1. Mg4Al3GaAs4O4 in P1, triclinic: r²SCAN hole effective mass (harmonic mean over directions) 1.097 m_e, highest Gamma-point phonon wavenumber of the calculated cell 607.4 cm⁻¹, ΔH_mix relative to MgGaAsO (Pca21) and MgAlAsO (Pca21) 0.567 meV per atom
2. Rb2K3NaF6 in C2, monoclinic: LDA (remark: doubtful: it includes the strain energy of another functional's geometry) E_f -2.8 eV/atom
3. TlSiO3 in P-31m, trigonal: PBEsol+D3(BJ) E_f -1.5 eV/atom
4. Ta4Nb3 in P6/mmm, hexagonal, under biaxial strain of -1.2% in the (0001) plane: PBEsol calculated bandgap 0.0 eV
5. Ca6InGaO2 in Fm-3m, cubic: MACE-MPA-0 (machine-learned potential) average volume per atom 23 Å³/atom
6. SrAg2O2 in P-3m1: HSE06 E_f -1.0 eV/atom
7. TiCo5 in P-62m, hexagonal: mBEEF (remark: doubtful) E_f -0.1 eV/atom
8. HfTa2Ti3N6 in P-6m2, hexagonal: r²SCAN D_calc 10.40 g cm⁻³, avg. NN distance r_NN 2.161 angstrom, unit-cell edge length a 2.974 angstrom, cell length c 16.01 angstrom, average of the 6 shortest interatomic distances from the Ti site 2.148 angstrom
9. Pt5Au in P-62m, hexagonal: PBEsol (remark: doubtful) unscreened plasma energy in the basal plane 5.931 eV
10. YSc2GaN4 in Pmm2, on the lattice of YIn2GaN4: DD-PBE0 calculated E_g (direct) 3.788 eV
11. LaZn2P2 in I4/mmm, tetragonal, with the lattice vectors of LaCu2P2: LDA density of states within about 0.2 eV of the Fermi energy 0.345 states/eV per atom
12. BaAu2P4 in Fddd, orthorhombic, under biaxial strain of +1% in the (010) plane: HISS average volume per atom 24 Å³/atom [measured: unstrained BaAu2P4 (Fddd): volume 22.54 Å³/atom (293 K, diffraction)]
13. Y3GaSe2 in Immm, orthorhombic, under biaxial strain of -1% in the (001) plane: PBEsol density of states within about 0.2 eV of the Fermi energy 0.223 states/eV per atom, strain energy 2.151 meV per atom, mean biaxial stress (tension positive) -1.468 GPa
14. MgZn5Te6 in P3m1, trigonal, under biaxial strain of -1.6% in the (10-10) plane: PET-OMat-S (machine-learned potential) average volume per atom 30 Å³/atom
15. ZrTa3Nb4 in P4/mmm, tetragonal: LDA calculated bandgap 0.0 eV
16. MnPdO4 in P-1, triclinic: PBEsol+SOC calculated bandgap 0.8 eV
17. tungstia in P-421m, tetragonal, under biaxial strain of +0.75% in the (001) plane: PBEsol average volume per atom 14 Å³/atom [measured: unstrained WO3 (P21/c): volume 13.22 Å³/atom (diffraction)]
18. Rb4KH5 in R-3m, rhombohedral: r²SCAN unit-cell edge length a 4.194 angstrom, cell length c 51.48 angstrom, D_calc 2.452 g cm⁻³, avg. NN distance r_NN 2.958 angstrom
19. Ag2Se in Cmcm: HSEsol calculated bandgap 1.3 eV [measured: Ag2Se (P212121): band gap 0.2 eV (polycrystal)]
20. Cd3Zn5S5Se3 in P3m1, trigonal, with the lattice vectors of Mg3Zn5S5Se3: r2SCAN0 calculated bandgap 3.3 eV
21. Mg5SSe4 in I4/mmm, tetragonal, under biaxial strain of -0.75% in the (001) plane: PBEsol average volume per atom 19 Å³/atom
22. In3Al2Ga2SbAs6 in Cm, monoclinic: r²SCAN calculated bandgap 0.4 eV
23. Ba2Ga3Si in P6/mmm, hexagonal: optPBE-vdW calculated bandgap 0.0 eV
24. Ca2Mg3Ag in R-3m: r2SCAN+SOC (remark: doubtful: it includes the strain energy of another functional's geometry) E_f -0.2 eV/atom